Computed values

Compound	Symmetry	System	Method	Remark	Result	lab value
Bi1 Ge2 Sb1 Te5	R3m	at 6 GPa	rev-vdW-DF2	-	volume per atom 27.5 A^3/atom	-
CuO	F-43m	at 1 GPa	MACE-MPA-0 (machine-learned potential)	-	volume per atom 11.5 A^3/atom	CuO (C2/c) at ambient pressure: volume = 10.11 Å³/atom (diffraction)
Na2PbSn	P63/mmc	-	BLYP	doubtful	density of states within about 0.2 eV of the Fermi energy 0.379 states/eV per atom	-
wurtzite GaP	P63mc	-	HSE03	-	computed min. direct gap 1.910 eV	GaP (P63mc): band gap = 2.19 eV (nanostructure, film, 10 K, photoluminescence excitation)
Ag2 Cd1 Se4 Si1	Aem2	-	PBE	-	energy difference ΔE with respect to the I-4 ordered configuration 5.839 meV per atom	-
Ag1 Li1 Nb1 O6 Ta1	R3	on the lattice of NaLiTaNbO6	HSE06@PBE	-	computed band-gap energy 4.08 eV	-
hafnium vanadium silicide HfVSi2	Cmmm	-	r²SCAN	-	density of states at the Fermi level 0.494 states/eV per atom; mean carrier speed at the Fermi energy 4.248 10⁵ m/s	-
wurtzite InP	P63mc	-	PBE	-	G_Hill 31.07 GPa; aggregate Young's modulus Y (VRH) 79.40 GPa; energy difference ΔE with respect to the zincblende phase 5.99 meV per atom; νH 0.278; Vickers hardness predicted by an empirical model 4.692 GPa	InP (F-43m): shear modulus = 34.3 GPa (isotropic average of measured elastic constants), Poisson's ratio = 0.36; InP (sphalerite, F-43m): Knoop hardness = 535 kgf/mm², or 5.25 GPa (H15 load); InP (zincblende, F-43m): Young's modulus = 92 GPa (single crystal, 300 K, any direction within (111) plane, derived from measured elastic constants, ultrasound velocity)
La2ScAlO6	C2/m	on the lattice of La2LuAlO6	LDA	-	hole effective mass (harmonic mean over directions) 1.372 m0	-
Mo1 Pt1 Se3 Te1	P3m1	-	r²SCAN+rVV10	doubtful: it includes the strain energy of another functional's geometry	E_f -0.19 eV/atom	-
LiNO3	R-3c	-	MACE-MPA-0 (machine-learned potential)	without LO-TO splitting	highest-frequency Γ mode without LO–TO splitting 1327 1/cm	highest zone-centre phonon = 1385 cm⁻¹ (single crystal, polarized Raman spectroscopy)
InGaAl2As2Sb2	Cc	-	PBE	-	energy difference ΔE with respect to the Fmm2 ordered configuration -4.125 meV per atom	-
strontium titanium oxide SrTiO3	P4mm	+1.6% biaxial strain in the (001) plane	r²SCAN	doubtful	hole effective mass (harmonic mean over directions) 1.188 m0	-
Cd3 S3 Se1 Zn1	Pm	-	PBE0	-	computed min. direct gap 2.946 eV	-
K3Li3Bi2 intermetallic	P-6m2	-	PBEsol	doubtful: the gap is so narrow that the bands may be inverted	average electron effective mass 0.05 m0	-
magnesium mercury zinc telluride MgHgZn2Te4	P-4m2	-2.25% uniaxial strain along [100], other dimensions held	PBE	without LO-TO splitting	highest-frequency Γ mode without LO–TO splitting 278 1/cm	-
As1 In2 Sb1	P-4m2	-	r²SCAN	-	E_f -0.29 eV/atom	-
SrVBi2 intermetallic	I4/mmm	-	revPBE	-	density of states within about 0.2 eV of the Fermi energy 0.448 states/eV per atom; spin polarisation of the electronic states near the Fermi level 68.67 %; maximum local spin moment 2.872 μB	-
B1 PbTe	-	-1.2% uniaxial strain along [001]	PBEsol	-	computed min. direct gap 0.576 eV	unstrained PbTe (rocksalt, Fm-3m): smallest direct gap = 0.32 eV (300 K, direct)
vanadium selenide V2Se5	I4/mmm	-	LAK	-	density of states within about 0.2 eV of the Fermi energy 0.677 states/eV per atom	-
cubic BaZrO3	-	+4.5% biaxial strain in the (001) plane	MACE-MPA-0 (machine-learned potential)	-	lowest zone-centre optic mode frequency (negative when imaginary) -132.1 1/cm	-
rubidium lead tin fluoride Rb2PbSnF6	P4/mmm	-	mBJ	-	average electron effective mass 0.55 m0	-
Mo1 O12 Te3	Pmm2	-	PBE	-	density of states within about 0.4 eV of the Fermi energy 0.149 states/eV per atom	-
Sr2TiSnO6	I4/m	-	LDA	-	volume per atom 12.3 A^3/atom	-